formula, symmetry, system, theory, remark, result, lab value
Cr23C6, Fm-3m, "N substituting for C, 1 in 6", r2SCAN, -, a-axis lattice constant 10.47 angstrom; mean dopant–neighbour distance over the 8 closest atoms 2.078 angstrom; relative change in volume per atom -0.265 %, -
Co1 P1 Sc2, "Amm2, #38", -, r2SCAN, -, a-axis lattice constant 3.769 angstrom; b-axis lattice constant 3.581 angstrom; c 9.740 angstrom; ρ 4.543 g/cm³; average distance from each atom to its closest neighbor 2.512 angstrom; P–neighbour distance averaged over the 9 closest atoms 2.634 angstrom, -
Al4 Co1 Rh2, "P4/mmm, #123", "Rh-site Ni (Ni_Rh) (site 1 of 2), 1 in every 8 substituted", r2SCAN, -, a-axis lattice constant 4.137 angstrom; c 5.741 angstrom; mean dopant–neighbour distance over the 8 closest atoms 2.481 angstrom; relative change in volume per atom -0.191 %, -
Ga2O3 (gallium oxide), "P63/mmc, #194", "Ga-site Ge (Ge_Ga) (6-fold site), 1 in every 16 substituted", r2SCAN, -, a-axis lattice constant 3.161 angstrom; c 12.01 angstrom; mean dopant–neighbour distance over the 6 closest atoms 1.997 angstrom; relative change in volume per atom 1.200 %, -
F5 In1 Mg1, "C2/c, #15", -, HSE06, -, a-axis lattice constant 8.688 angstrom; b-axis lattice constant 6.394 angstrom; c 7.321 angstrom, -
Mg3Ag2Al7, R-3m, "Sn substituting for Al (7-fold site), 1 in 28", r2SCAN, "doubtful: the cells may differ in a second way, such as a distortion that only some of them made, so their differences needn't come from the stated change", a-axis lattice constant 5.464 angstrom; c 26.02 angstrom; relative change in volume per atom 1.571 %, -
Al1 I1 Se1, "C2/m, #12", "I-site S (S_I), 1 in every 12 substituted", r2SCAN+D3(BJ), -, a-axis lattice constant 14.96 angstrom; b-axis lattice constant 3.830 angstrom; c 7.219 angstrom; average distance from the dopant site to its nearest neighbor 2.176 angstrom; relative change in volume per atom -2.197 %, -
Cs3 F1 O4 S1, "P-43m, #215", -, HSE06, -, a-axis lattice constant 5.966 angstrom; ρ 4.018 g/cm³; average distance from each atom to its closest neighbor 2.145 angstrom; S–neighbour distance averaged over the 4 closest atoms 1.475 angstrom, -
Cl6 Sn1 Sr1 Tl2, "R3, #146", "Cl-site Br (Br_Cl) (site 2 of 2), 1 in every 18 substituted", HSE06, -, a-axis lattice constant 7.817 angstrom; c 19.45 angstrom; mean dopant–neighbour distance over the 4 closest atoms 3.189 angstrom; relative change in volume per atom 0.709 %, -
Ba3 Ga2 Ge2, "Immm, #71", "Ga-site Zn (Zn_Ga), 1 in every 10 substituted", r2SCAN, -, a-axis lattice constant 4.344 angstrom; b-axis lattice constant 5.074 angstrom; c 19.86 angstrom; mean dopant–neighbour distance over the 3 closest atoms 2.551 angstrom; relative change in volume per atom 0.158 %, -
Ba2 O9 V3, "P21, #4", "vanadium-site Y (Y_V) (site 1 of 3), 1 in every 6 substituted", r2SCAN, -, a-axis lattice constant 8.489 angstrom; b-axis lattice constant 6.131 angstrom; c 9.599 angstrom; mean dopant–neighbour distance over the 4 closest atoms 2.167 angstrom; relative change in volume per atom 12.33 %, -
Co8 Ni1 Pd2, "C2/m, #12", -, r2SCAN, -, a-axis lattice constant 12.91 angstrom; b-axis lattice constant 3.639 angstrom; c 5.623 angstrom; ρ 9.659 g/cm³; average distance from each atom to its closest neighbor 2.437 angstrom; angle between the a and c axes of the conventional cell 104.8 °, -
Au3 In2 Pt1, "C2/m, #12", -, r2SCAN, -, a-axis lattice constant 13.35 angstrom; b-axis lattice constant 3.489 angstrom; c 10.54 angstrom; ρ 14.59 g/cm³; average distance from each atom to its closest neighbor 2.788 angstrom; angle between the a and c axes of the conventional cell 109.7 °, -
Mg7 O8 Zn1, "P4/mmm, #123", -, r2SCAN, -, a-axis lattice constant 4.213 angstrom; c 8.429 angstrom, -
Cs2 Ge3 Te5, "C2/m, #12", "Ge-site Tl (Tl_Ge) (6-fold site), 1 in every 9 substituted", r2SCAN, -, a-axis lattice constant 17.79 angstrom; b-axis lattice constant 4.421 angstrom; c 11.33 angstrom; mean dopant–neighbour distance over the 6 closest atoms 3.312 angstrom; relative change in volume per atom 0.973 %, -
NiSi2 (nickel disilicide), "Fm-3m, #225", -, r2SCAN, -, a-axis lattice constant 5.385 angstrom; ρ 4.885 g/cm³; average distance from each atom to its closest neighbor 2.332 angstrom; Ni–neighbour distance averaged over the 8 closest atoms 2.332 angstrom, "a = 5.416 Å (cubic), density 4.859 g/cm³ (C1, X-ray)"
BaMoO4 (barium molybdate), "I41/amd, #141", "O-site S (S_O), 1 in every 32 substituted", HSE06, -, a-axis lattice constant 8.093 angstrom; c 7.155 angstrom; average distance from the dopant site to its nearest neighbor 2.174 angstrom; relative change in volume per atom 1.887 %, -
Mn2CoSi, Pmmm, "Ge substituting for Si, 1 in 8", r2SCAN, doubtful, a-axis lattice constant 2.904 angstrom; b-axis lattice constant 3.917 angstrom; c 3.997 angstrom; mean dopant–neighbour distance over the 8 closest atoms 2.479 angstrom; relative change in volume per atom 1.299 %, -
Ca2 Ga1 Pt4 Zn3, "P-4m2, #115", -, r2SCAN, -, a-axis lattice constant 4.158 angstrom; c 10.66 angstrom, -
m-hafnium oxide, -, -, PBEsol, -, a-axis lattice constant 5.078 angstrom; b-axis lattice constant 5.157 angstrom; c 5.246 angstrom; angle between the a and c axes of the conventional cell 99.65 °, "a = 5.116, b = 5.172, c = 5.295 Å (on the paper's own axes)"
As3 In7 Sb4, "C2/m, #12", -, r2SCAN, -, a-axis lattice constant 13.75 angstrom; b-axis lattice constant 4.145 angstrom; c 12.79 angstrom, -
Au4 In3 Sb1, "Pmm2, #25", "Au-site Hg (Hg_Au) (next to 2 Au, 3 In and 4 Sb), 1 in every 16 substituted", r2SCAN, -, a-axis lattice constant 3.941 angstrom; b-axis lattice constant 4.136 angstrom; c 10.71 angstrom; mean dopant–neighbour distance over the 9 closest atoms 3.084 angstrom; relative change in volume per atom 1.236 %, -
Mg4VO5, I4/m, -, HSE06, not the ground state, a-axis lattice constant 6.677 angstrom; c 4.242 angstrom; ρ 4.006 g/cm³; average distance from each atom to its closest neighbor 2.087 angstrom; shortest nearest-neighbor distance 2.079 angstrom, -
Al1 Ba2, "I4/mmm, #139", "Al-site Hg (Hg_Al), 1 in every 9 substituted", r2SCAN, -, a-axis lattice constant 4.250 angstrom; c 15.16 angstrom; mean dopant–neighbour distance over the 8 closest atoms 3.558 angstrom; relative change in volume per atom 0.312 %, -